Computed values

triclinic As4Fe4Se3Te in No. 1 was studied in mBEEF (remark: doubtful: it includes the strain energy of another functional's geometry), where its formation enthalpy equals -0.28 eV/atom.
Within GGA-PBEsol, trigonal La2O3Y in No. 164 is found to have a formation enthalpy of -2.99 eV/atom.
triclinic CuO8W2Y in No. 2 was studied in BEEF-vdW, where its formation enthalpy equals -2.32 eV/atom.
Within LAK, monoclinic GeO5SnZn in No. 15 (remark: doubtful: it includes the strain energy of another functional's geometry) is found to have a formation enthalpy of -1.89 eV/atom.
Within GGA-PBEsol, orthorhombic MoRhTi3 in No. 63 is found to have a formation enthalpy of -0.44 eV/atom.
Within PET-OMAD-S (machine-learned potential), a two-dimensional structure of monoclinic HfSe6Ta2 in No. 12 (1L) (remark: doubtful: it includes the strain energy of another functional's geometry) is found to have a formation enthalpy of -0.94 eV/atom.
Within PET-OMat-S+D3(BJ) (machine-learned potential), monoclinic S2SiSnTe2 in No. 4 is found to have a formation enthalpy of -0.29 eV/atom.
Within MACE-MPA-0 (machine-learned potential), trigonal Li2Nb2SSe3 in No. 156 is found to have a formation enthalpy of -1.12 eV/atom.
Within SCAN, orthorhombic HfO8Sr4Ti in No. 65 (remark: doubtful: it includes the strain energy of another functional's geometry) is found to have a formation enthalpy of -3.48 eV/atom.
trigonal La2Pt6Zn in No. 164 was studied in PET-MAD-S 1.6 (machine-learned potential), where its formation enthalpy equals -0.93 eV/atom.
Within r²SCAN, tetragonal Ga2Ru2Sc in No. 127 is found to have a formation enthalpy of -0.54 eV/atom.
Within MACE-MPA-0 (machine-learned potential), Ti3Si in Pm-3n is found to have a formation enthalpy of -0.49 eV/atom.
Within GGA-PBEsol, monoclinic Ga3LaZn in No. 11 is found to have a formation enthalpy of -0.47 eV/atom.
Within PET-MAD-S 1.6 (machine-learned potential), orthorhombic Ag4Pd3 in No. 71 is found to have a formation enthalpy of -0.04 eV/atom.
Within LDA, monoclinic indium niobate in No. 13 (remark: doubtful: it includes the strain energy of another functional's geometry) is found to have a formation enthalpy of -2.58 eV/atom.
monoclinic Ca2Ni3O8 in No. 12 was studied in LDA (remark: doubtful: it includes the strain energy of another functional's geometry), where its formation enthalpy equals -1.74 eV/atom.
tetragonal rubidium hexachlorozirconate in No. 87 was studied in MACE-MPA-0+D3(BJ) (machine-learned potential), where its formation enthalpy equals -2.19 eV/atom.
Within AM05, A15 triniobium aluminide in No. 223 (remark: doubtful: it includes the strain energy of another functional's geometry) is found to have a formation enthalpy of -0.19 eV/atom. Experiment gives it a formation enthalpy of -77 kJ/mol (powder, 298 K, Knudsen effusion vapour pressure).
Within MACE-MPA-0 (machine-learned potential), rhombohedral Ag2Cu5 in No. 166 is found to have a formation enthalpy of 0.09 eV/atom.
CuMnBiSe3 in P21/m was studied in r²SCAN (remark: not the ground state), where its formation enthalpy equals -0.47 eV/atom.
ZrIrNiAl in F-43m was studied in GGA-PBEsol, where its formation enthalpy equals -0.76 eV/atom.
Within PET-OMat-S (machine-learned potential), rhombohedral Ba2Ni2Rh in No. 166 is found to have a formation enthalpy of -0.10 eV/atom.
W3IrPtAl3 in P3 was studied in HSE, where its formation enthalpy equals -0.14 eV/atom.
Within r2SCAN+D3(BJ), a two-dimensional structure of monoclinic MoS5SeTa2 in No. 8 (1L) is found to have a formation enthalpy of -1.05 eV/atom.